DFT results

compound, symmetry, case, method, remark, result, measured
Ba2 O6 Sn1 Ti1, Fm-3m, uniaxially strained by -2% along [001], DFT-PBEsol, -, "energy relative to the unstrained cell 4.466 meV/atom; uniaxial stress, positive in tension -5.298 GPa", -
Ga5 N6 Sc1, P3m1, -, r²SCAN0, -, calculated smallest direct gap 4.024 eV, -
Co6 Pd1 Pt1, P4/mmm, in the unit cell of Co6PtNi, DFT-PBEsol, -, mean distance to the nearest neighbour 2.492 Å; mean distance from the Pd site to its 12 nearest neighbours 2.495 Å, -
lithium bismuthate, R-3, -, rSCAN, -, hole mass (harmonic mean over directions) 2.892 m_e, -
novgorodovaite (CaCH2O3Cl), -, -, DFT-r2SCAN, -, calculated band gap 4.02 eV, -
Fe1 O2 Zn1, P4/mmm, -, rev-vdW-DF2, -, density of states within about 0.2 eV of the Fermi level 0.515 states/eV per atom; mean Fermi velocity 3.653 10⁵ m/s; spin polarisation near the Fermi level -59.12 %; largest spin moment on one atom 2.676 μB, -
V2TaNbO8, C222, -, SevenNet-0 (machine-learned potential), -, volume 12.9 Å³ per atom, -
ordered Ta0.25Nb0.75W, Cmmm, -, PET-MAD-S 1.6 (machine-learned potential), -, volume 17.0 Å³ per atom, -
Bi1 Li3 Te3, R3c, -, PET-MAD-S 1.6+D3(BJ) (machine-learned potential), -, bulk modulus 20 GPa, -
ψ-Au3In2, -, (0001) in-plane biaxial strain of -1%, DFT-PBE, -, strain normal to the (0001) plane 0.827 %, -
C8 Si7 Zr1, P3m1, -, GFN1-xTB (tight binding), -, volume 12.0 Å³ per atom, -
trimagnesium diphosphide, P-3m1, -, PET-MAD-S 1.6 (machine-learned potential), -, energy of formation -0.79 eV per atom, Mg3P2 (Ia-3): formation enthalpy -464 kJ/mol (298 K)
CdGePBi, R3m, -, DFT-PBE, doubtful, density of states within about 0.2 eV of the Fermi level 0.295 states/eV per atom, -
Ge7 Si5, Cm, (001) in-plane biaxial strain of -3.6%, GFN1-xTB (tight binding), -, volume 22.4 Å³ per atom, -
Li2 Nb1 O6 V1, R-3, -, DFT-PBEsol, doubtful: it includes the strain energy of another functional's geometry, energy of formation -2.47 eV per atom, -
Li3InF6, Fm-3m, -, DFT-r2SCAN, -, calculated smallest direct gap 5.891 eV, -
Li2CdSiS4, I-4, "-3% uniaxial strain along [001], other dimensions held", HSE06@PBE, -, calculated smallest direct gap 4.430 eV, "unstrained Li2CdSiS4 (orthorhombic, Pmn21): band gap 3.76 eV"
Nb1 O4 Ti1, I-4m2, (001) in-plane biaxial strain of +1.6%, PW91, -, net moment 0.10 μB per atom, -
C1 Cr1 N1 Ti1, R3m, -, DFT (LDA), not the ground state, net moment 0.13 μB per atom, -
MnGa2O4, Fd-3m, -, DFT-r2SCAN, -, net moment 0.00 μB per atom, -
ε-indium(II) selenide, P-6m2, -, PBE+D3(BJ), -, shear modulus (Hill average) 14.47 GPa; Young's modulus (Hill average) 36.78 GPa; elastic constant C11 61.99 GPa; elastic constant C12 22.68 GPa; elastic constant C13 13.19 GPa, -
C3 Mo1 N3 Nb5, P3m1, -, DFT-PBEsol, doubtful: it includes the strain energy of another functional's geometry, energy of formation -0.80 eV per atom, -
Li1 Nb1 S3, R3c, (0001) in-plane biaxial strain of +1%, DFT-PBE, -, lattice constant a 6.386 Å; lattice constant c 16.88 Å; density 3.277 g/cm³; mean distance to the nearest neighbour 2.368 Å; shortest distance from S to its first shell of neighbours 2.318 Å; longest distance from S to its first shell of neighbours 2.674 Å, -
ordered Ta0.25Nb0.75O2, Cmmm, -, DFT-r2SCAN, doubtful: this method may have relaxed the cell to another structure than the given one, density of states within about 0.4 eV of the Fermi level 0.326 states/eV per atom, -
Ag1 Bi1 Cl1 P1, Pmn21, -, DFT-HSE06, -, calculated smallest direct gap 0.867 eV, -
hawleyite (cadmium monosulfide), -, -, PBE+D3(BJ), -, volume 25.1 Å³ per atom, volume 24.81 Å³/atom (diffraction)
NaMnF4, P21/c, no spin, DFT-r2SCAN, doubtful: it includes the strain energy of another functional's geometry, energy relative to the ferromagnetic start 2832 meV per Mn atom, -
9R Li, R-3m, "+2% uniaxial strain along [0001], other dimensions held", DFT-PBEsol, -, lowest optical phonon at the zone centre (negative if imaginary) 81.12 cm⁻¹, -
Co1 Fe1, P-6m2, -, MEAM (force field), -, volume 11.4 Å³ per atom, Co1 Fe1 (Pm-3m): volume 11.66 Å³/atom (diffraction)
Na4AuBiS4, C2/m, -2.4% uniaxial strain along [010], DFT-PBEsol, -, calculated band gap 0.00 eV, -
ordered Sn0.5Ge0.25Si0.25O2, P2/m, (001) in-plane biaxial strain of -1%, DFT-HSE06, -, calculated band gap 3.44 eV, -
GeSc2Te4, I-4m2, at 4 GPa, DFT-PBEsol, -, calculated band gap 0.00 eV, -